{"compound": "ZrTi2H4", "space_group": "Fd-3m", "method": "r2SCAN meta-GGA", "V/N [Å^3/atom]": 9.6}
{"compound": "orthorhombic Mn3Pt5 (111)", "space_group": "Cmmm", "method": "r2SCAN meta-GGA", "E_vac − EF [eV]": 4.60}
{"compound": "cubic CaGdHg2", "space_group": "Fm-3m", "method": "r²SCAN+rVV10", "enthalpy of formation [eV atom⁻¹]": -0.61}
{"compound": "manganosite (MnO)", "method": "derived from the RPA on the spins' coupling (on r²SCAN+U's orbitals)", "RPA stabilisation of the most favourable antiparallel state with respect to the ferromagnet [meV per magnetic atom]": 69}
{"compound": "rhombohedral Ba3O4Zn", "space_group": "R-3c", "method": "HSE06 hybrid DFT", "calculated band gap [eV]": 3.47}
{"compound": "tetragonal GaLiO2", "space_group": "P4/nmm", "method": "r2SCAN meta-GGA", "V/N [Å^3/atom]": 9.6, "experiment": "GaLiO2 (Pna21): volume = 10.75 Å³/atom (diffraction)"}
{"compound": "spinel GeNi2O4", "method": "spin-polarised G0W0 from HSE06 (with r²SCAN+U's spin-orbit coupling added)", "exchange splitting of the conduction band minimum from G0W0 on top of HSE06 including spin-orbit coupling [eV]": 0.00, "Eg (HSE06+G0W0+SOC) [eV]": 4.78, "HSE06+G0W0+SOC energy of the lowest empty d level relative to the conduction band minimum [eV]": 0.90}
{"compound": "orthorhombic AlNOZn (110)", "space_group": "Pmn21", "method": "r2SCAN meta-GGA", "surface formation energy [J m⁻²]": 1.73}
{"compound": "Sc6GeS4", "space_group": "Cmcm", "method": "r2SCAN meta-GGA", "net spin moment [Bohr magnetons per atom]": 0.00}
{"compound": "cubic Ir3Sn7", "space_group": "Im-3m", "method": "DFT (PBEsol)", "net spin moment [Bohr magnetons per atom]": 0.00}
{"compound": "o-PSi", "method": "diffusion Monte Carlo on cohesion (with LDA's fixed nodes, against r²SCAN+rVV10)", "DMC correction to the cohesive energy [eV atom⁻¹]": -0.18}
{"compound": "trigonal O6ThTi2", "space_group": "P-31m", "method": "r2SCAN meta-GGA", "bulk elastic modulus [GPa]": 188}
{"compound": "NaLa(CO3)2", "space_group": "Pmc21", "system": "(001) surface", "method": "r²SCAN+rVV10", "surface formation energy [J m⁻²]": 0.70}
{"compound": "tetragonal IrZr2 (310)", "space_group": "I4/mcm", "method": "r2SCAN meta-GGA", "surface formation energy [J m⁻²]": 1.94}
{"compound": "Cu11V6O26", "space_group": "P-1", "method": "r²SCAN+U", "enthalpy of formation [eV atom⁻¹]": -1.56}
{"compound": "orthorhombic Al2Fe3Ge4", "space_group": "Cmcm", "method": "r2SCAN meta-GGA", "V/N [Å^3/atom]": 13.9}
{"compound": "monoclinic BaMo4O16Sb2", "space_group": "C2/c", "method": "HSE06 hybrid DFT", "calculated smallest direct band-gap energy Eg,dir [eV]": 3.52}
{"compound": "CuCdGaS3", "space_group": "Cm", "method": "r²SCAN+rVV10", "net spin moment [Bohr magnetons per atom]": 0.00}
{"compound": "cubic ordered Mg0.25Hg0.75S", "space_group": "P-43m", "method": "r²SCAN+rVV10", "bulk elastic modulus [GPa]": 61}
{"compound": "triclinic F6PbRu", "space_group": "P-1", "method": "HSE06 hybrid DFT", "calculated band gap [eV]": 2.19}
{"compound": "Ni6SnTe2", "space_group": "I4mm", "method": "r2SCAN meta-GGA", "density [g/cc]": 8.86, "energy relative to competing phases [meV/atom]": 38, "cohesive energy (E_coh) [eV atom⁻¹]": 4.11, "density of states at the Fermi level [per eV per atom]": 0.56}
{"compound": "monoclinic FeGe2MgO6", "space_group": "C2/c", "method": "r²SCAN+U", "bulk elastic modulus [GPa]": 132}
{"compound": "tetragonal Fe2B", "space_group": "I4/mcm", "method": "PBEsol+DMFT at 600 K with a fixed double counting", "magnetic-ion contribution to the states at the poorer edge of the DMFT gap (0 if there is no gap or a wide band sets it) [%]": 0.00, "average long-lived magnetic moment of the Fe atoms from DMFT [μ_B]": 1.09}
{"compound": "hexagonal Al5La", "space_group": "P6/mmm", "method": "r2SCAN meta-GGA", "ε at σ_max in tension [%]": 28, "theoretical tensile strength along c [GPa]": 14.1}
{"compound": "wolframite-type O4ScTa", "method": "r2SCAN meta-GGA", "net spin moment [Bohr magnetons per atom]": 0.00}
{"compound": "monoclinic Cu2S2Se2SiZn", "space_group": "C2", "method": "HSE06 hybrid DFT", "calculated smallest direct band-gap energy Eg,dir [eV]": 2.06}
{"compound": "hexagonal N2W", "space_group": "P6422", "method": "r2SCAN meta-GGA", "net spin moment [Bohr magnetons per atom]": 0.00}
{"compound": "orthorhombic NiO3Y (11-2)", "space_group": "Pnma", "method": "r2SCAN meta-GGA", "surface formation energy [J m⁻²]": 1.46}
{"compound": "tetragonal ordered InAs0.5P0.5", "space_group": "P-4m2", "method": "HSE06 hybrid DFT", "calculated band gap [eV]": 0.82}
{"compound": "tetragonal Ge2Ru2Th", "space_group": "I4/mmm", "method": "r2SCAN meta-GGA", "calculated band gap [eV]": 0.00}
{"compound": "orthorhombic O7Sr2Ta2", "space_group": "Cmcm", "method": "r2SCAN meta-GGA", "V/N [Å^3/atom]": 14.0, "experiment": "O7Sr2Ta2 (Cmc21): volume = 13.84 Å³/atom (diffraction)"}
{"compound": "monoclinic AlCuSeTe", "space_group": "Cc", "method": "DD-r²SCANH with spin-orbit coupling", "calculated band gap [eV]": 2.30}